Calculated properties

compound & space group & system & theory & remark & result & lab value \\
\hline
Cu2ZnI4 & I-42m & (101) surface, 15.9 Å film & sX-LDA & - & calculated smallest direct gap 3.364 eV & Cu2ZnI4 (I-42m): band gap 3.1 eV (film, optical absorption) \\
trigonal Ga$_{2}$Al$_{4}$AsSb$_{5}$ & P3m1 & neutral vacant antimony site (Va$_{Sb}$) (site 2 of 5), 36-atom supercell, elemental reference states & PET-OMat-S (machine-learned potential) & - & formation energy 2.98 eV & - \\
RbSrSb & P4/nmm & - & optB88-vdW & - & volume 45.9 Å³ per atom & - \\
monoclinic V$_{2}$Mo$_{5}$ & C2/m & - & MACE-MPA-0 (machine-learned potential) & - & lowest optical phonon at the zone centre (negative if imaginary) 134.6 cm⁻¹ & - \\
orthorhombic Mg$_{6}$Ga$_{5}$Al & Immm & neutral vacant magnesium site (Va$_{Mg}$) (next to 2 Al, 6 Ga and 4 Mg), periodic cell with 36 atoms & DFT (PBEsol) & - & density of states within about 0.4 eV of the Fermi level 0.368 states/eV per atom & - \\
tetragonal Ca$_{2}$Pt$_{3}$NiGe$_{4}$ & P$\bar{4}$m2 & neutral nickel-on-platinum antisite defect (Ni$_{Pt}$) (5-fold site), periodic cell with 30 atoms & hybrid DFT (HSE06) & - & density of states within about 0.4 eV of the Fermi level 0.376 states/eV per atom & - \\
monoclinic Hf$_{2}$ZrV$_{2}$Se$_{10}$ & C2/m & - & BEEF-vdW & - & magnetic moment 0.15 μB per atom & - \\
orthorhombic VWGeSi$_{3}$ & Amm2 & - & DFT (r2SCAN) & - & lattice constant a 4.522 Å; lattice constant b 4.537 Å; lattice constant c 7.883 Å & - \\
TiSi2C3 & P3m1 & - & DFT (PBEsol) & without LO-TO splitting & highest zone-center phonon 817 cm⁻¹ & - \\
CoAl3 & P-3m1 & (11-20) surface, 8.4 Å film & DFT (r2SCAN) & - & work function 4.06 eV & - \\
tetragonal Ag$_{14}$InSn & P4/mmm & neutral interstitial oxygen (O$_{i}$), 32-atom supercell, elemental reference states & SevenNet-0 (machine-learned potential) & - & formation energy -0.57 eV & - \\
CaLaAuZn & F-43m & - & PET-OMAD-S (machine-learned potential) & - & formation energy -0.57 eV per atom & - \\
cubic TiIrZn$_{2}$ & F$\bar{4}$3m & - & DFT (PBEsol) & - & volume 14.1 Å³ per atom & - \\
(001) orthorhombic Au$_{5}$Ag$_{6}$Zn surface & Immm & slab thickness = 12.0 Å & r²SCAN+D4 & doubtful: it includes the strain energy of another functional's geometry & surface energy 1.23 J/m² & - \\
tetragonal Ti$_{2}$Al$_{5}$ & I4/mmm & neutral vacant titanium site (Va$_{Ti}$), 35-atom cell, Ti-rich growth conditions & WC & doubtful: it includes the strain energy of another functional's geometry & formation energy 2.06 eV & - \\
Ta2AlC & Cmcm & - & r²SCAN+D3(BJ)-ATM+SOC & - & density of states within about 0.4 eV of the Fermi level 0.316 states/eV per atom & - \\